Computed values

Al3O4(OH) (Cc) was studied in HSE06 hybrid DFT, where its computed minimum direct energy gap equals 6.03 eV.
monoclinic SrLaYHfO6 (P21) was studied in HSE06 hybrid DFT, where its computed minimum direct energy gap equals 6.29 eV and its computed Eg (with SOC) equals 6.25 eV.
monoclinic Sc2ZrO5 (Cc) was studied in r2SCAN meta-GGA, where its computed minimum direct energy gap equals 4.61 eV.
Within HSE06 hybrid DFT, monoclinic CaBe(CO3)2 (C2/c) is found to have a computed minimum direct energy gap of 7.13 eV.
Within HSE06 hybrid DFT, cubic Hg2SiOF6 (Fd-3m) is found to have a computed minimum direct energy gap of 3.22 eV and a computed Eg (with SOC) of 2.71 eV.
tetragonal Sr2Fe3O6Te (I4/mmm) was studied in HSE06 hybrid DFT, where its computed minimum direct energy gap equals 2.53 eV and its computed Eg (with SOC) equals 2.11 eV.
Within HSE06 hybrid DFT, orthorhombic BeH2 (Pnma) is found to have a computed minimum direct energy gap of 7.16 eV.
orthorhombic Gd2Zn2O5 (Pca21) was studied in r2SCAN meta-GGA, where its computed minimum direct energy gap equals 1.63 eV.
Within HSE06 hybrid DFT, AgSbS2 (Pnma) is found to have a computed minimum direct energy gap of 1.56 eV. Measurements on AgSbS2 (miargyrite, monoclinic, Cc) find a band gap of 1.72 eV (powder, diffuse reflectance spectroscopy).
Within HSE06 hybrid DFT, sinoite (Si2ON2) is found to have a computed minimum direct energy gap of 6.60 eV.
orthorhombic BiGa3O6 (Cmc21) was studied in r2SCAN+rVV10, where its computed minimum direct energy gap equals 3.64 eV.
Within r2SCANh, Tl2TiO5 (Pnma) is found to have a computed minimum direct energy gap of 1.74 eV, a computed Eg (with SOC) of 1.74 eV, a ρ of 8.78 g/cm^3 and an energy above the convex hull of competing phases of -12 meV per atom.